Relaxed structures from a DFT study of GaN (P63mc) with Sb on 2.78% of the N sites (1.2×10²¹ cm⁻³); periodic array of neutral dopants, at the undoped r2SCAN lattice

They can include metastable forms, forms that only their symmetry keeps from distorting, and reference structures, such as a clean host or a free molecule. Many lattices were held, and may come from another functional.

A doped cell (36 Ga, 35 N and 1 Sb atoms), relaxed in r2SCAN on the undoped crystal's lattice:
72
Lattice="4.7758 -8.2719 0 -4.7758 -8.2719 0 0 0 -10.3689" pbc="T T T"
Ga 0 -9.191 -10.366
Ga 0 -3.676 -10.343
Sb 0.001 -14.706 -8.514
N -1.627 -11.886 -8.424
N 1.628 -11.886 -8.424
N -3.147 -9.254 -8.424
N 3.148 -9.254 -8.424
N 0 -9.191 -8.41
N -1.52 -6.434 -8.424
N 1.52 -6.434 -8.424
N 0 -3.677 -8.403
Ga -1.588 -10.109 -7.777
Ga 1.588 -10.108 -7.776
Ga 0 -7.357 -7.776
Ga -1.596 -4.598 -7.785
Ga 1.596 -4.598 -7.785
Ga 0 -1.834 -7.785
Ga 0 -12.538 -7.622
Ga -2.897 -7.518 -7.622
Ga 2.898 -7.519 -7.621
N -1.586 -10.106 -5.825
N 1.586 -10.106 -5.825
N 0 -7.359 -5.825
N -1.589 -4.594 -5.83
N 1.59 -4.594 -5.83
N 0 -1.84 -5.831
N 0.001 -12.798 -5.706
N -3.123 -7.387 -5.706
N 3.124 -7.387 -5.706
Ga 0.001 -14.706 -5.237
Ga -1.631 -11.925 -5.153
Ga 1.632 -11.924 -5.153
Ga -3.183 -9.237 -5.153
Ga 0 -9.191 -5.17
Ga 3.184 -9.237 -5.153
Ga -1.551 -6.411 -5.153
Ga 1.552 -6.411 -5.153
Ga 0 -3.676 -5.184
N 0.001 -14.706 -3.255
N -1.63 -11.929 -3.23
N 1.631 -11.929 -3.23
N -3.186 -9.234 -3.23
N 0 -9.191 -3.223
N 3.187 -9.234 -3.23
N -1.555 -6.41 -3.23
N 1.557 -6.409 -3.23
N 0.001 -3.676 -3.225
Ga 0.001 -12.814 -2.709
Ga -3.137 -7.38 -2.709
Ga 3.138 -7.379 -2.709
Ga -1.589 -10.109 -2.567
Ga 1.59 -10.109 -2.567
Ga 0.001 -7.356 -2.568
Ga -1.581 -4.59 -2.565
Ga 1.583 -4.589 -2.565
Ga 0 -1.85 -2.565
N 0.001 -12.788 -0.788
N -3.114 -7.392 -0.788
N 3.116 -7.392 -0.788
N -1.588 -10.108 -0.631
N 1.589 -10.108 -0.631
N 0.001 -7.356 -0.631
N -1.593 -4.597 -0.617
N 1.594 -4.596 -0.617
N 0 -1.836 -0.617
Ga 0.001 -14.705 -0.515
Ga -1.575 -11.951 -0.009
Ga 1.576 -11.951 -0.01
Ga -3.177 -9.176 -0.01
Ga 3.178 -9.175 -0.009
Ga -1.602 -6.446 -0.01
Ga 1.603 -6.446 -0.009
